Calculated properties

[r2SCAN meta-GGA] YAuGe [P63mc, no. 186] (remark: doubtful: it includes the strain energy of another functional's geometry): formation energy from the elements = -0.9 eV atom⁻¹
[r2SCAN meta-GGA] Ba2N [R-3m, no. 166], (11-20) surface plane, 3.9 Å film: work function Φ = 1.7 eV
[DFT-LDA] rhombohedral GeSe [R3m, no. 160] (remark: doubtful): theoretical E_g = 0.3 eV; vs measured: GeSe (Pnma): band gap = 1.0 eV (single crystal, optical absorption)
[DFT (PBE)] Ti2CrN3 [I4/mmm], (110) surface, 6.3 Å film: nearest-neighbor distance averaged over all atoms = 2.031 Å, slab thickness between the outermost nuclei = 4.329 Å, shortest interatomic distance = 1.981 Å
[DFT (PBE)] Zr2SiGe [P21/m, no. 11], (010) surface plane, 7.7 Å film: average DOS within approximately ±0.2 eV of the Fermi level = 0.517 states/eV per atom
[HSE06 hybrid DFT] CrF2 [P21/c, no. 14], (001) surface plane, 11.8 Å film: magnetic moment = 1.3 Bohr magnetons per atom
[revPBE+D3(BJ)] Li4Ag2InBi [R3m, no. 160]: average DOS within approximately ±0.4 eV of the Fermi level = 0.254 states/eV per atom
[PBE0@PBE] W2MoS3Se3, iodine atom occupying a selenium lattice site (site 3 of 3) in a sheet, 11.1% I (remark: doubtful): theoretical widest band gap in the vicinity of the Fermi level = 1.647 eV
[r2SCAN meta-GGA] Ba3HfNb2O9 [P4/mmm, no. 123], neutral vacant barium site (site 2 of 2), 30-atom cell (remark: doubtful: the average over energy may be far from the value at the Fermi level itself, and can even change the other way): average DOS within approximately ±0.4 eV of the Fermi level = 0.172 states/eV per atom
[PET-OMat-S (machine-learned potential)] Be3ZnO4 [Amm2], neutral Zn vacancy, 32-atom cell, from the pure elements: formation enthalpy = 4.2 eV
[AM05] Sc2InAl2N5 [R3m], Co substituting for Al (site 2 of 2), 1 in 8 (remark: doubtful: it includes the strain energy of another functional's geometry): ΔE_sub = 3.1 eV
[HSE06 hybrid DFT] CdO [Fm-3m]: theoretical E_g = 0.9 eV; vs measured: optical gap = 2.1 eV (mostly optical data, may exceed electronic gap)
[PBE+D3] rock-salt NaBr [Fm-3m, no. 225], (001) surface plane, 11.8 Å film (remark: doubtful: it includes the strain energy of another functional's geometry): surface energy per unit area = 0.3 J/m²; vs measured: surface energy = 0.178 J/m² ((001) face, extrapolated to 0 K, cleavage or contact angle)
[rSCAN] Ti2TaNbAl12 [Pmmm, no. 47], neutral vacant aluminum site (site 1 of 6), 32-atom cell: average DOS within approximately ±0.4 eV of the Fermi level = 0.415 states/eV per atom
[r²SCAN+SOC] TiIrO4 [Cmmm, no. 65], indium atom occupying an iridium lattice site, 1 in 4 (remark: doubtful: it includes the strain energy of another functional's geometry): ΔE_sub = -1.9 eV
[DFT (PBE)] tetragonal WO3 [P4/ncc], (100) surface, 8.0 Å film: CBM depth below vacuum = 6.7 eV; vs measured: WO3 (P21/c): electron affinity = 6.4 eV
[DFT (PBEsol)] Sn2GeSeTe2 [P3m1, no. 156], (11-20) surface plane, 4.3 Å film: CBM depth below vacuum = 3.9 eV
[PW91] W2MoS4Se2, 2D slab (remark: doubtful): valence band maximum below the vacuum level = 5.9 eV
[rVV10] MoSTe [R3m, no. 160], 2D slab, 2 layers (remark: doubtful): work function Φ = 5.9 eV
[DFT (PBEsol)] ScAl3O6 [R3, no. 146]: ε_s = 13
[DFT-LDA] CrSi [P63/mmc, no. 194], (11-20) surface plane, 4.2 Å film (remark: doubtful): average DOS within approximately ±0.2 eV of the Fermi level = 0.485 states/eV per atom, spin polarization near E_F = 8.81 %
[vdW-DF-cx] NaY2ScS4 [C2/m], (010) surface, 3.9 Å film (remark: doubtful: it includes the strain energy of another functional's geometry): surface energy per unit area = 1.1 J/m²
[PBE+D3(BJ)] ZnSnO3 [C2/m, no. 12]: electron effective mass = 0.16 m0
[DFT (PBEsol)] TiNbRu2 [P4/mmm]: volume = 15 Å³ per atom